Pt2Au2CdGe (space group P-6m2), pressure: 3 GPa
functional: PBE
calculated E_g: 0.0 eV

1T-SnSe2 (space group P-3m1)
functional: HSE06
remark: doubtful: the step to a band edge, which was taken from another method's bands, may not hold here
calculated E_g: 0.8 eV
observed: band gap 1.0 eV (CdI2 type (C6), indirect)

TiTaMo4 (space group P2/m), +1.5% equibiaxial strain in (001), other strain components zero
functional: PBE
calculated E_g: 0.0 eV

Ru2GeSi (space group P4/mmm)
functional: revTPSS
calculated E_g: 0.0 eV
observed: RuSi0.5Ge0.5 (alloy, P213): band gap 0.2 eV (electrical transport)

In5Al2P2As5 (space group R3m)
functional: r²SCAN
calculated E_g: 0.7 eV

ZnSiN2 (space group P3m1), -0.75% biaxial strain parallel to (0001)
functional: GW (G0W0 from PBE)
calculated E_g: 2.0 eV

RuNi3Ge3Si (space group Pm), -1.2% biaxial strain in the (001) plane
functional: PBE
calculated E_g: 0.0 eV

Cu4CdZnSn2S8 (space group P-42m), +1% biaxial strain in the (001) plane, other dimensions held
functional: HSE06
calculated E_g: 1.1 eV

CsBa2PCl2 (space group P-6m2)
functional: GW (G0W0 from PBE)
calculated E_g: 2.1 eV

NbTi2MoS8 (space group P-6m2)
functional: PBE+D3(BJ)
calculated E_g: 0.0 eV

PbHfN2 (space group P3m1)
functional: HSE06
calculated E_g: 1.8 eV

SiGe5N8 (space group Pm), uniaxial strain ε = -1% along [010]
functional: HSE06@PBE
calculated E_g: 4.1 eV

B1 LiCl
functional: TASK
calculated E_g: 9.5 eV
observed: band gap 9.5 eV (NaCl structure, approximate value)

In2Ga2Se3Te (space group P3m1)
functional: PBE+D3
calculated E_g: 0.0 eV

Mn2P2S3Te3, 2D sheet, both in-plane lattice constants changed by +4%
functional: PBEsol
calculated E_g: 0.0 eV

YScTa2O8 (space group P2), uniaxial strain ε = +1.6% along [010]
functional: HSE03
calculated E_g: 5.5 eV

KLaMg2O4 (space group P4/mmm), +3% biaxial strain parallel to (001)
functional: HSE06@PBE
calculated E_g: 2.6 eV

GeSiO4 (space group Pmn21)
functional: r²SCAN
calculated E_g: 3.7 eV

AgAsNF (space group R3m)
functional: PW91
calculated E_g: 0.8 eV

Fe5Rh4Ir (space group P4/m)
functional: AM05
calculated E_g: 0.0 eV

stannite Cu2ZnSiTe4 (space group I-42m), in the unit cell of Cu2CdSiTe4
functional: PBEsol
remark: doubtful: the gap is so narrow that the bands may be crossed or inverted
calculated E_g: 0.1 eV
observed: unstrained Cu2ZnSiTe4 (tetragonal, I-42m): band gap 1.47 eV

HfSnO4 (space group P21/c)
functional: PBE
calculated E_g: 2.4 eV

KLaHfTiO6 (space group F-43m), pressure: 6 GPa
functional: PBEsol
calculated E_g: 2.4 eV

CrS2 (space group P-3m1), -1.2% uniaxial strain along [1-100]
functional: LDA
calculated E_g: 0.0 eV